At the r2SCAN meta-GGA level, a neutral N vacancy in PaN in Fm-3m (32-atom cell) shows an average outward displacement of the defect's nearest neighbors of 0.010 Å and a maximum displacement of a host atom from its unrelaxed position of 0.010 Å.
At the r2SCAN meta-GGA level, a thin film exposing the (0001) face of Ce2O3 (around 12 angstroms thick, outermost oxygen swapped out for sulfur) shows a net spin moment of 0.40 μ_B/atom.
According to MS2, a thin film exposing the (100) face of ordered Hf0.5Ti0.5Si (approximately 7 Å thick, indexed in the ordered unit cell, with W on the outermost Ti sites) has a theoretical band-gap energy of 0.00 eV.
At the PBE+D3(BJ) level, a two-dimensional crystal of ScPd5I2 in #139 (2 layers thick) shows a mean nearest-neighbor separation of 2.741 Å, a thickness between the outermost atoms of 17.23 Å and an average interlayer spacing of 9.755 Å.
According to DFT-LDA, beta-Si3N4 (0001) (4.4 Å slab) (remark: doubtful: it includes the strain energy of another functional's geometry) has a surface energy γ of 3.26 J/m^2. Measurements on Si3N4 (phase not stated) find a mean surface energy of 1.8 J/m² (clean powder).
According to HSE06 hybrid DFT, F substituting for O (site 4 of 4) in CuGaW2O8 in P2 (1 in 16) has a theoretical gap between the highest occupied and lowest unoccupied levels of 1.244 eV, a net spin magnetisation per cell of 1 μ_B and a maximum local spin moment of 0.376 μ_B.
At the DFT-LDA level, a two-dimensional crystal of ordered Sb2Se0.5S0.5Te2 in #6 (1 monolayer) (remark: doubtful) shows an IP of 5.24 eV.
According to GGA-PBEsol, HfTaSi (010) in #38 (5.3 Å slab) (remark: doubtful: it includes the strain energy of another functional's geometry) has a surface energy γ of 2.35 J/m^2.
According to r2SCAN meta-GGA, AuCu3-type YIn3 (111) (7.9 Å slab) (remark: doubtful) has a DOS within ~0.2 eV of EF of 0.579 states/eV per atom.
At the SevenNet-0 (machine-learned potential) level, the point defect V_Li^0 in B1 LiCl (32-atom supercell, Li-rich conditions) shows an E_f of 3.71 eV.
At the r2SCAN meta-GGA level, EuO (110) in #225 (3.5 Å slab) shows a net spin moment of 3.50 μ_B/atom.
At the GGA-PBE level, a two-dimensional crystal of PtTeS shows a lattice constant a of 3.764 Å, a mean nearest-neighbor separation of 2.497 Å, a thickness between the outermost atoms of 3.171 Å, an average bond length from Te to its 3 closest atoms of 2.689 Å and an average bond length from S to its 3 closest atoms of 2.421 Å.
According to rev-vdW-DF2, the point defect V_In^0 (site 1 of 3) in ordered In0.375Ga0.5Al0.125P in #6 (32-atom supercell) has a theoretical width of the largest electronic gap close to EF of 0.688 eV and a theoretical gap between the highest occupied and lowest unoccupied levels of 0.000 eV.
According to GGA-PBE, WRuO4 (100) in #65 (13.5 Å slab) (remark: doubtful: it includes the strain energy of another functional's geometry) has a surface energy γ of 1.20 J/m^2.
According to PBE+D3(BJ), NbMoSe2Te2 in #187 (remark: doubtful) has a DOS within ~0.4 eV of EF of 0.514 states/eV per atom.
According to rSCAN, PbSi5C6 in #8 has a theoretical band-gap energy of 1.21 eV.
At the GGA-PBE level, Mo shows a mean atomic volume of 15.8 A^3/atom. In the lab, Mo (Im-3m) shows a volume of 15.59 Å³/atom (diffraction).
At the r2SCAN meta-GGA level, ordered In0.75Ga0.25Sb0.25P0.75 in #160 shows a bulk modulus B of 64 GPa.
At the GGA-PBEsol level, a thin film exposing the (100) face of TiSi (around 10 angstroms thick, outermost silicon swapped out for aluminum) shows a DOS within ~0.2 eV of EF of 0.695 states/eV per atom.
At the BLYP level, the point defect Bi_Pb in ordered PbSe0.5Te0.5 in #166 (1 of 14 replaced) (remark: doubtful: it includes the strain energy of another functional's geometry) shows a substitution energy E_sub of 1.42 eV.
At the r2SCAN meta-GGA level, the point defect Pb_B (site 3 of 5) in GaB5P3As3 in #156 (1 of 15 replaced) shows a lattice constant a of 3.444 Å, a lattice parameter c of 17.19 Å, an average distance from the dopant site to its 4 nearest neighbors of 2.558 Å and a change in average atomic volume of 5.938 %.
According to PBE+D3(BJ), TiPt3SSe7 in #6 (remark: doubtful) has a DOS within ~0.4 eV of EF of 0.228 states/eV per atom.
According to r2SCAN meta-GGA, CoSbS in #198 (remark: doubtful: it includes the strain energy of another functional's geometry) has a formation energy per atom of -0.36 eV atom⁻¹.
According to optB88-vdW, SiO2 (110) in #82 (6.3 Å slab) has a theoretical smallest valence-to-conduction band gap at the same k-point of 3.499 eV. In the lab, bulk SiO2 (P42/mnm) shows an optical gap of 8.75 eV (single crystal, 290 K, optical absorption threshold).